Within WC, a thin film exposing the (110) face of ruthenium monoaluminide (around 11 Å in thickness) is found to have a work function of 4.81 eV. The (001) surface of bcc Fe [Im-3m] (9.9 Å film) was studied in PBE, where its work function equals 3.88 eV. In experiments on it, the work function is 4.4 eV ((001) face, approximate value). an InGa2PSb2(010) slab [Imm2] (t_film = 6.4 Å) was studied in HSE06 (remark: doubtful: the step to a band edge, which was taken from another method's bands, may not hold here), where its work function equals 4.66 eV. A 2D sheet of vanadium(IV) selenide [P-3m1] (2-layer-thick film) was studied in vdW-DF-cx (remark: not the ground state; doubtful), where its work function equals 5.10 eV. In experiments on VSe2 (P-3m1), the work function is 5 eV (film, 1 layer, 300 K, synchrotron photoemission). Within PBEsol, the (110) surface of CoNiB2 [Amm2] (5.2 Å film) is found to have a work function of 5.40 eV. Within rev-vdW-DF2, a Na2Pt(10-10) slab [P6_3/mmc] (t_film = 16.9 Å) is found to have a work function of 2.60 eV. a tungsten diphosphide(110) slab [C2/m] (t_film = 11.6 Å) was studied in PBEsol, where its work function equals 4.96 eV. The (100) surface of LaRh2As2 [P4/nmm] (6.5 Å film) was studied in r2SCAN, where its work function equals 3.94 eV.